Computed values

compound; space group; case; theory; remark; result; expt.
Au2Ag7Ga2; C2/m, No. 12; (010)-oriented surface, 4.0 Å thick film; r2SCAN+SOC; doubtful; work function 4.26 eV; -
CaCuSn; Pnma, No. 62; neutral native Ca interstitial (Ca(i)), 24-site supercell, all Δμ = 0 relative to the elemental phases; DFT-PBEsol; -; formation energy 2.55 eV; -
CaCo2P2; -; (100)-cut slab, thickness t ≈ 8 Å (ordered-cell indices); DFT-PBEsol; -; work function 3.93 eV; -
Zn3PbSe4; Pm-3m, No. 221; -; DFT-PBEsol; -; bulk modulus 70 GPa; -
RbO8; C2/m, No. 12; (100)-oriented surface, 7.0 Å thick film; DFT-HSE06; doubtful: it includes the strain energy of another functional's geometry; surface energy 0.03 J/m2; -
MgO2; Pa-3; Ba substituting for Mg, 1 in 16; PET-OMat-S (machine-learned potential); -; substitution energy 1.72 eV; -
Bi2Te3-type indium sesquitelluride; R-3m, No. 166; Te-site Se (SeTe) (6-fold site), 1/21 substitution; HSE06+D3(BJ); -; substitution energy -0.24 eV; -
TiRuPtAl; P4mm, No. 99; (110)-oriented surface, 6.6 Å thick film; DFT-HSE06; -; density of states within about 0.2 eV of the Fermi level 0.370 states/eV per atom; -
RuNiCu2; R3m, No. 160; (11-20)-oriented surface, 7.7 Å thick film; DFT-HSE06; doubtful: it includes the strain energy of another functional's geometry; surface energy 2.07 J/m2; -
Ti2NbVPt12; I4/mmm, No. 139; -; MACE-MPA-0 (machine-learned potential); -; bulk modulus 250 GPa; -
Ti3Pt4Bi4; I-42m, No. 121; -; DFT-r2SCAN; -; formation energy -0.60 eV/atom; -
Sc2Te3; R-3c; (0001) surface, 6.6 Å film; DFT (LDA); -; electron affinity 4.46 eV; -
LiZnCl3; Cmc21; -; GLLB-SC; -; hole mass (harmonic mean over directions) 1.457 m_e; -
Fe7InC2; Fm-3m, No. 225; -; DFT-PBEsol; -; bulk modulus 245 GPa; -
ordered Cd0.8Hg0.2Te; I-4m2, No. 119; neutral Cd vacancy (VCd) (site 2 of 2), 30-site supercell, all Δμ = 0 relative to the elemental phases; DFT-r2SCAN; -; formation energy 2.88 eV; -
BaCu2PdO4; Ama2, No. 40; -; MACE-MPA-0 (machine-learned potential); -; highest zone-centre vibration of the computed cell 499.7 cm⁻¹; -
ordered Cd0.2Hg0.8S0.2Se0.8; Imm2, No. 44; (010)-oriented surface, 4.3 Å thick film; DFT-PBEsol; -; computed band gap 1.18 eV; -
HfTiSe3Te; P21/m; neutral Te-on-Hf antisite, 24-atom cell; r2SCAN+D3(BJ); -; density of states within about 0.4 eV of the Fermi level 0.313 states/eV per atom; -
9R-barium metagermanate; R-3m, No. 166; -; DFT-PBEsol; -; "hole mass (harmonic mean over directions) 1.727 m_e; shear modulus (Hill average) 69.64 GPa; Young's modulus (Hill average) 175.9 GPa; elastic constant C11 226.2 GPa; elastic constant C12 77.19 GPa; elastic constant C13 49.17 GPa"; -
bismuth diselenide (BiSe2); C2/m, No. 12; atomically thin sheet, 3-layer stack; rVV10; -; cleavage energy 0.58 J/m2; -
moissanite-6H (carborundum); -; -; DD-RSH-CAM; -; "computed widest gap near the Fermi level 3.221 eV; computed gap between filled and empty levels 3.221 eV"; band gap 3.0 eV (6H, UV-Vis-NIR transmission)
ordered LiGaSTe0.25Se0.75; P1, No. 1; -; r2SCAN+SOC; doubtful: it includes the strain energy of another functional's geometry; formation energy -1.08 eV/atom; -
SrZn5; P6/mmm, No. 191; Zn-site In (InZn) (6-fold site), 1/30 substitution; HISS; -; density of states within about 0.4 eV of the Fermi level 0.307 states/eV per atom; -
CsVMo2O8; P-3; -; PBEsol+U; -; largest spin moment on one atom 1.484 μB; -
ordered Sn0.25Ge0.75Se0.375Te0.625; Pm, No. 6; -; vdW-DF3-opt2; -; computed gap between filled and empty levels 0.000 eV; -
Ti4NbN4; I4/m, No. 87; (100)-oriented surface, 6.7 Å thick film; HSE03; -; density of states within about 0.2 eV of the Fermi level 0.468 states/eV per atom; -
AgBi2F8; C2/m, No. 12; (110)-oriented surface, 3.5 Å thick film; DFT (LDA); doubtful: it includes the strain energy of another functional's geometry; surface energy 0.41 J/m2; -
Na2LaYTe2S2; P2/m, No. 10; -; DFT-r2SCAN; doubtful; mean electron effective mass 0.50 m_e; -
scheelite-type scandium orthovanadate; I4_1/a, No. 88; (001)-oriented surface, 10.5 Å thick film; DFT-r2SCAN; -; ionization energy 8.12 eV; -
Pu4Se3S; Pm-3m; -; DFT-PBEsol; -; formation energy -1.75 eV/atom; -
Hf3CoGe2; Pnma, No. 62; -; DFT-r2SCAN; -; density of states within about 0.4 eV of the Fermi level 0.572 states/eV per atom; -
Zr2Mo3Ge4; P21/c; (100) surface, 12.8 Å film; vdW-DF2; doubtful: it includes the strain energy of another functional's geometry; surface energy 1.09 J/m2; -